{"formula": "tetragonal SrHfO₃", "case": "ε_biax = +1% in the (001) plane", "xc": "optB88-vdW", "atomic volume [Å^3/atom]": 13.9}
{"formula": "Rb2VCl3F", "sg": "Immm", "xc": "PBEsol+DMFT", "remark": "not the ground state", "largest long-lived d-shell local moment in the paramagnetic state [Bohr magnetons]": 2.968, "largest instantaneous d-shell magnetic moment [Bohr magnetons]": 3.020}
{"formula": "Ca2In2S5", "sg": "P-3m1", "case": "-1.6% biaxial strain in the (0001) plane", "xc": "vdW-DF2", "atomic volume [Å^3/atom]": 26.7}
{"formula": "MnCoPtNi", "sg": "Pmmm", "case": "ε_biax = +0.75% in the (001) plane", "xc": "MVS", "magnetic moment per atom [μ_B/atom]": 1.72}
{"formula": "HfCuPd₃Zn", "sg": "R3m", "case": "constrained to the HfMn₃CuZn lattice", "xc": "DFT (LDA)", "electronic DOS in a window of about ±0.2 eV centered on the Fermi energy [states/eV per atom]": 0.473}
{"formula": "MnV3P2", "sg": "I4mm", "xc": "r²SCAN+SOC", "magnetic moment per atom [μ_B/atom]": 0.66}
{"formula": "Li2Po", "sg": "Fm-3m", "xc": "vdW-DF-cx", "calculated band gap E_g [eV]": 2.04}
{"formula": "CdPb₅S₂Se₄", "sg": "P1", "xc": "TASK", "remark": "doubtful", "effective mass of electrons [m_0]": 0.32}
{"formula": "Sc₂InAlN₄", "sg": "P4mm", "xc": "DFT (r2SCAN)", "ΔE_f [eV per atom]": -1.31}
{"formula": "Al₃P₂As", "sg": "I4̄m2", "xc": "SCAN", "ΔE_f [eV per atom]": -0.71}
{"formula": "IrNiSi₄", "sg": "R3̄m", "xc": "DFT (LDA)", "atomic volume [Å^3/atom]": 13.9}
{"formula": "Ba2SrSnSe3S", "sg": "Pm", "xc": "hybrid DFT (HSE06)", "atomic volume [Å^3/atom]": 32.1}
{"formula": "ErMo5", "sg": "P4/mmm", "xc": "DFT (PBEsol)", "atomic volume [Å^3/atom]": 16.6}
{"formula": "Zn₃S₂Te", "sg": "I4̄m2", "case": "ε_biax = +1.2% in the (001) plane", "xc": "hybrid DFT (HSE06)", "a-axis length [Å]": 4.066, "unit-cell parameter c [Å]": 16.64, "ρ [g/cm3]": 4.682, "average nearest-neighbor distance ⟨d_NN⟩ [Å]": 2.429, "minimum distance from Te to its nearest neighbors [Å]": 2.607, "first-shell Te bond distance (max.) [Å]": 2.607}
{"formula": "Lu3NbO7", "sg": "Cmcm", "xc": "r²SCAN+D3(BJ)-ATM", "atomic volume [Å^3/atom]": 12.4}
{"formula": "Ti6FeRuRh4", "sg": "I4/mmm", "xc": "DFT (r2SCAN)", "ΔE_f [eV per atom]": -0.70}
{"formula": "SrCuZn₂Sn", "sg": "Imm2", "xc": "PET-MAD-S 1.6 (machine-learned potential)", "wavenumber of the lowest-lying optical phonon at the Brillouin zone centre (negative if imaginary) [1/cm]": 79.49}
{"formula": "B₄PAsSb₂", "sg": "I4̄2m", "case": "ε_biax = +1.5% in the (001) plane", "xc": "TM", "strain energy E_s [meV/atom]": 5.305, "half-trace of the in-plane stress tensor (compression negative) [GPa]": 3.763}
{"formula": "MgZnGe2O6", "sg": "R3", "xc": "rigid-ion Morse (force field)", "Voigt–Reuss–Hill shear modulus [GPa]": 89.70, "VRH-averaged elastic modulus E [GPa]": 232.4, "highest zone-center phonon frequency of the computed cell [1/cm]": 865.0, "Poisson's ratio ν_H in the Hill approximation": 0.295, "polycrystalline longitudinal sound velocity [km/s]": 7.433, "S-wave velocity of the polycrystalline material [km/s]": 4.005}
{"formula": "AlB2-type ZrB₂", "case": "sheared by +3% between the [0001] and [11̄00] axes", "xc": "WC", "calculated band gap E_g [eV]": 0.00}
{"formula": "Pt2AgAu5", "sg": "I4/mmm", "case": "-3% uniaxial strain along [110], other dimensions held", "xc": "DFT (r2SCAN)", "remark": "without LO-TO splitting", "highest-frequency Γ mode without LO–TO splitting [1/cm]": 183}
{"formula": "Tl₂SrSnTe₄", "sg": "I4̄2m", "xc": "PET-MAD-S 1.6 (machine-learned potential)", "remark": "without LO-TO splitting", "highest-frequency Γ mode without LO–TO splitting [1/cm]": 176}
{"formula": "RbCu₃OSe", "sg": "P3m1", "xc": "DFT (PBEsol)", "Debye temperature from elastic constants [K]": 154.7}
{"formula": "Cd5SSeTe3", "sg": "R3m", "case": "-0.8% uniaxial strain along [0001]", "xc": "Stillinger-Weber (force field)", "wavenumber of the lowest-lying optical phonon at the Brillouin zone centre (negative if imaginary) [1/cm]": 33.44}
{"formula": "LuAlO₃", "sg": "P2₁/m", "xc": "DFT (PBEsol)", "Voigt–Reuss–Hill shear modulus [GPa]": 65.36, "VRH-averaged elastic modulus E [GPa]": 171.3, "Poisson's ratio ν_H in the Hill approximation": 0.310, "polycrystalline longitudinal sound velocity [km/s]": 6.080, "S-wave velocity of the polycrystalline material [km/s]": 3.189}
{"formula": "Li₂ThGeSe₄", "sg": "P2/m", "xc": "DD-r²SCANH", "calculated band gap E_g [eV]": 1.81}
{"formula": "NbRuIrCo", "sg": "Pmmm", "case": "at a pressure of 3 GPa", "xc": "hybrid DFT (HSE06)", "remark": "without LO-TO splitting", "highest-frequency Γ mode without LO–TO splitting [1/cm]": 234}
{"formula": "Rb₂HfCl₆", "sg": "R3̄", "xc": "AM05", "remark": "doubtful: it includes the strain energy of another functional's geometry", "ΔE_f [eV per atom]": -1.94}
{"formula": "Ag₂CdGeTe₂Se₂", "sg": "C2", "case": "ε_biax = -0.75% in the (100) plane", "xc": "PET-OMAD-S (machine-learned potential)", "remark": "without LO-TO splitting", "highest-frequency Γ mode without LO–TO splitting [1/cm]": 250}
{"formula": "SnO₂", "sg": "Pbca", "xc": "optPBE-vdW", "atomic volume [Å^3/atom]": 11.5, "experiment": "SnO2 (P42/mnm): volume 11.92 Å³/atom (diffraction)"}
{"formula": "Ti₂RhAl₈", "sg": "P4/mmm", "xc": "SevenNet-0 (machine-learned potential)", "Voigt–Reuss–Hill shear modulus [GPa]": 21.18, "VRH-averaged elastic modulus E [GPa]": 59.57, "c11 [GPa]": 139.1, "c12 [GPa]": 76.84, "c13 [GPa]": 95.91, "c33 [GPa]": 141.2}
{"formula": "beta-HfNBr", "sg": "R-3m", "xc": "rVV10", "remark": "without LO-TO splitting", "highest-frequency Γ mode without LO–TO splitting [1/cm]": 578}